| Crystal | Symmetry | Case | Theory | Result | lab value |
|---|---|---|---|---|---|
| ordered AlP₀.₅As₀.₅ | P3m1 | +3.6% biaxial strain in the (0001) plane | PBEsol+D3(BJ) | E_strained − E_unstrained 29.16 meV/atom; average in-plane stress (σ_xx + σ_yy)/2 (tensile > 0) 5.861 GPa | - |
| AlB3N2P2 | P3m1 | - | PBE+D3(BJ) | average DOS within approximately ±0.2 eV of the Fermi level 0.158 states/eV per atom | - |
| ordered PbS₀.₂₅Se₀.₂₅Te₀.₅ | P2/m | - | PET-MAD-S 1.6 (machine-learned potential) | cell volume per atom 31.6 Å^3/atom | - |
| bcc nickel | - | - | EAM (force field) | cell volume per atom 11.0 Å^3/atom | Ni (Fm-3m): volume = 10.94 Å³/atom (diffraction) |
| MgPbSSe | R3m | - | PBEsol | m_e* 0.27 m_0 | - |
| ZrGe₃Si₂N₈ | Pm | - | MACE-MPA-0 (machine-learned potential) | heat of formation -0.57 eV atom⁻¹ | - |
| CuAuBrI | Pmm2 | at 4.5 GPa | PBEsol | cell volume per atom 25.1 Å^3/atom | - |
| wurtzite cadmium sulfide | P6₃mc | -1.5% biaxial strain in the (0001) plane | PBE | softest optical mode frequency at q = 0 (negative if unstable) 42.62 cm^-1 | - |
| YCu2GaO4 | P-3m1 | - | PBEsol | mass per unit volume 5.528 g/cm3; mean NN distance 1.901 Å; lattice constant a 3.263 Å; unit cell dimension c 11.39 Å; average Y-site bond length (6 nearest neighbors) 2.204 Å | - |
| ordered W₀.₅Mo₀.₅S₂ | - | 2D form, +1% uniaxial strain in its plane, at right angles to a shortest lattice vector | PBEsol | ionization potential 5.88 eV | - |
| fluorite-type Al₂Cu | - | at 5 GPa | PBE | average DOS within approximately ±0.2 eV of the Fermi level 0.279 states/eV per atom; mean Fermi velocity ⟨v_F⟩ 11.51 10⁵ m/s | - |
| WMo₂CrN₄ | P3̄m1 | - | r²SCAN | average DOS within approximately ±0.2 eV of the Fermi level 0.449 states/eV per atom | - |